| compound | space group | system | observed | method | remark | calculated band gap [eV] |
|---|---|---|---|---|---|---|
| orthorhombic MoAg | Cmmm, No. 65 | +1.5% shear strain between [010] and [100] | - | AM05 | - | 0.0 |
| Bi4Ti3O12 | C2/m | +1.6% biaxial strain in the (001) plane, other dimensions held | unstrained Bi4Ti3O12 (orthorhombic layered perovskite (Aurivillius), Aea2): band gap = 3.33 eV (powder, UV-vis diffuse reflectance spectroscopy) | DFT-LDA | - | 1.6 |
| orthorhombic PtAgCuAl | Pmmm, No. 47 | +1% biaxial strain in the (001) plane | - | DFT-LDA | - | 0.0 |
| orthorhombic Ag5CuSn2 | Pmm2, No. 25 | - | - | PBEsol+D3 | - | 0.0 |
| otavite (CdCO3) | R-3c, No. 167 | +1.5% biaxial strain in the (0001) plane | - | HSE06@PBE | - | 4.6 |
| tetragonal Yb2SnTiO6 | P4/mmm, No. 123 | on the lattice of Eu2SnTiO6 | - | DFT (PBEsol) | 4f levels left out | 1.6 |
| orthorhombic Ti2SiGeO8 | Immm, No. 71 | +0.5% biaxial strain in the (001) plane | - | hybrid DFT (HSE06) | - | 2.8 |
| GaAsP2 | - | 2D slab, -0.75% uniaxial strain along a shortest lattice vector | - | HSE06@PBE | - | 1.1 |
| GaAs | P63/mmc | - | GaAs (phase not stated): band gap = 1.42 eV (crystalline material) | PBE+D3(BJ) | - | 0.0 |
| cubic SrSnO3 | Pm-3m, No. 221 | at 5 GPa | SrSnO3 (orthorhombic perovskite, Pnma) at ambient pressure: band gap = 4.27 eV (indirect) | GW (G0W0@PBE) | - | 3.4 |
| orthorhombic Cs2ZnBr4 | Pnma, No. 62 | +1.5% uniaxial strain along [010], other dimensions held | - | HSE06@PBE | - | 5.1 |
| rhombohedral V3FeSi4 | R3, No. 146 | on the lattice of Mn3FeSi4 | - | DFT-LDA | - | 0.0 |